Calculated properties

crystal; space group; system; method; remark; result; observed
LaYSiO4CN2; No. 14; -; DD-r2SCANH with spin-orbit coupling; -; DD-r²SCANH direct–fundamental gap difference E_g,dir − E_g 0.05 eV; -
lithium cobalt arsenate; No. 62; element: Co; r2SCAN+U+V; -; "average Hubbard interaction ⟨U⟩ by the linear-response (LR) method at the r2SCAN level 7.22 eV; r2SCAN linear-response inter-site V averaged over the ligands 0.91 eV"; -
Ru7Ta; No. 187; temperature: 1600; PET-MAD, by classical dynamics at 300 K; -; coefficient of linear thermal expansion (CLTE) at 300 K from MD simulations using a universal machine-learning potential 8.0 ppm/K; -
magnesium telluride; No. 216; -; the study of doping limits (r2SCAN, against HSE06's band edges); -; "Fermi-level limit for hole doping, measured upward from the top of the valence band 0.26 eV; n-type pinning energy below the CBM -0.12 eV"; -
Y2CTe; No. 194; -; DFT-r2SCAN; -; heat of formation -1.09 eV/atom; -
Ca3Li4P4; No. 71; -; DFT-HSE06; -; V/N 17.7 Å³/atom; -
HgYCsSe3; No. 63; -; HSE06+D3; -; V/N 29.6 Å³/atom; volume = 30.65 Å³/atom (153 K, diffraction)
Pt11PS24; No. 148; -; rev-vdW-DF2; -; "calculated density 7.43 g/cm^3; decomposition energy ΔE_d (compound minus competing phases) 9 meV/atom; DOS at E_F 0.31 per eV per atom"; -
barium indium niobate; No. 225; -; DFT-r2SCAN; -; high-frequency dielectric constant ε_∞ (r2SCAN) 4.53; -
L12 ScAl3; Pm-3m; -; DFT-PBEsol; -; "calculated density 3.10 g/cm^3; decomposition energy ΔE_d (compound minus competing phases) -100 meV/atom; DOS at E_F 0.32 per eV per atom"; density = 3.032 g/cm³ (X-ray density)
Th4Ge3Sb; No. 65; -; DFT-r2SCAN; -; heat of formation -0.98 eV/atom; -
Ti3Zn2O8; No. 186; -; DFT-HSE06; -; "HSE06 Fermi surface complexity factor for electrons 4.5; HSE06 electron effective mass along the lightest direction 1.76 m_e; smallest HSE06 direct gap between the first and second conduction bands near the band edge 0.00 eV; assured HSE06 conduction-band complexity factor 4.4; assured electron DOS mass m_de calculated with the HSE06 hybrid functional 6.23 m_e; smallest vertical energy difference, up to 5 eV, between the electron band and the next band near the conduction band edge in HSE06 0.00 eV"; -
InBiS2; No. 63; -; r2SCAN+rVV10; -; "calculated density 6.38 g/cm^3; decomposition energy ΔE_d (compound minus competing phases) 182 meV/atom; E_coh per atom 3.24 eV/atom; DOS at E_F 0.11 per eV per atom"; -
cupromolybdite (Mo2Cu3O9); -; -; DFT-r2SCAN; -; "calculated density 4.51 g/cm^3; decomposition energy ΔE_d (compound minus competing phases) 10 meV/atom; E_coh per atom 4.98 eV/atom"; -
silicon monosulfide; No. 36; -; DFT-HSE06; -; calculated band-gap energy 0.83 eV; -
sulvanite NbCu3Te4; No. 215; (111)-oriented surface; r2SCAN+rVV10; may be polar; surface energy γ 0.72 J m⁻²; -
Al2Ni8Sc2H; No. 5; NSP calculation; DFT-r2SCAN; -; heat of formation -0.45 eV/atom; -
Bi3TeS2; No. 164; (0001)-oriented surface; r2SCAN+D4; -; surface energy γ 0.12 J m⁻²; -
BaIn6Sn; P4/mmm; -; DFT-r2SCAN; -; V/N 30.3 Å³/atom; -
Fe10ScSi2; No. 12; -; DFT-r2SCAN; -; V/N 12.4 Å³/atom; -
Ga4Cu9Ca; No. 140; -; DFT-r2SCAN; -; heat of formation -0.20 eV/atom; -
Nb3Te; Pm-3n; (221) surface; DFT-r2SCAN; -; WF 3.69 eV; -
RhSbTe; No. 198; -; r2SCAN+rVV10; -; heat of formation -0.56 eV/atom; -
Ga2BaAs2; No. 14; (20-1)-oriented surface; DFT-r2SCAN; -; surface energy γ 0.60 J m⁻²; -
InTlLa2; No. 123; V_In (q = 0) defect; DFT-r2SCAN; -; vacancy-induced change in total magnetic moment 0.00 μB; -
Zr4FePt; I422; -; DFT-r2SCAN; -; V/N 19.9 Å³/atom; -
Sc5Si3; No. 193; NSP calculation; DFT-r2SCAN; -; V/N 19.6 Å³/atom; -
BeHg4Se5; No. 82; -; DFT-r2SCAN; -; "calculated density 7.59 g/cm^3; decomposition energy ΔE_d (compound minus competing phases) 25 meV/atom; E_coh per atom 2.20 eV/atom"; -
ZrW2O8; P-3m1; -; r2SCAN, of the electrons alone, at long wavelengths; relaxed again to a c axis 7% shorter than its try's; "birefringence magnitude 0.133; refractive index 1.930"; -
Na2CdGe2Se6; Cc; interstitial O; r2SCAN+rVV10; -; "O binding energy (one added atom) 0.92 eV; ΔV_rel(O_i) 4.0 Å^3; M_tot(host cell + one O atom) − M_tot(host cell) 0.00 μB"; -
Cu8IrB8C31N32; No. 1; -; DFT-r2SCAN; -; compression modulus 52 GPa; -
ordered VW2.5Mo2.5; No. 12; -; DFT-r2SCAN; -; "calculated density 13.55 g/cm^3; decomposition energy ΔE_d (compound minus competing phases) 12 meV/atom; E_coh per atom 6.51 eV/atom; DOS at E_F 0.44 per eV per atom"; -